{"compound": "triclinic Hf8O15", "space_group": "#1", "system": "spin-restricted", "method": "r²SCAN", "V/N [Å³ per atom]": 11.9}
{"compound": "Sr2YSbO6", "space_group": "P21/c", "method": "HSE", "V/N [Å³ per atom]": 14.0}
{"compound": "rhombohedral DyOPZn", "space_group": "#166", "method": "r²SCAN", "V/N [Å³ per atom]": 16.3}
{"compound": "Th4As3Se", "space_group": "Pmmm", "method": "r2SCAN+rVV10", "V/N [Å³ per atom]": 26.7}
{"compound": "rhombohedral BaGe7P12", "space_group": "#148", "method": "r2SCAN+rVV10", "V/N [Å³ per atom]": 25.4}
{"compound": "tetragonal La5S8Y", "space_group": "#82", "method": "r2SCAN+rVV10", "V/N [Å³ per atom]": 23.1}
{"compound": "hexagonal Ba5Sb3", "space_group": "#193", "method": "r²SCAN", "V/N [Å³ per atom]": 43.4}
{"compound": "hexagonal Sb3Sr5", "space_group": "#193", "expt.": "Sb3Sr5 (Pnma): volume = 36.32 Å³/atom (130 K, diffraction)", "method": "r2SCAN+rVV10", "V/N [Å³ per atom]": 36.2}
{"compound": "tetragonal AlRbTe2", "space_group": "#140", "method": "r2SCAN+rVV10", "V/N [Å³ per atom]": 34.0}
{"compound": "rhombohedral AsHf15O56Y16", "space_group": "#166", "method": "r²SCAN", "V/N [Å³ per atom]": 12.9}
{"compound": "SrMg5P4", "space_group": "P-3m1", "method": "HSE", "V/N [Å³ per atom]": 21.2}
{"compound": "Ca2TiPt7As2P", "space_group": "I-4m2", "method": "r²SCAN", "V/N [Å³ per atom]": 17.6}
{"compound": "trigonal GaInTe", "space_group": "#156", "method": "r²SCAN", "V/N [Å³ per atom]": 27.5}
{"compound": "rhombohedral Ba4O6Ru", "space_group": "#167", "method": "r²SCAN", "V/N [Å³ per atom]": 17.4}
{"compound": "orthorhombic Au2Mg3Sc", "space_group": "#26", "method": "r²SCAN", "V/N [Å³ per atom]": 19.7}
{"compound": "tetragonal RuSb2U", "space_group": "#129", "method": "r2SCAN+rVV10", "V/N [Å³ per atom]": 22.5}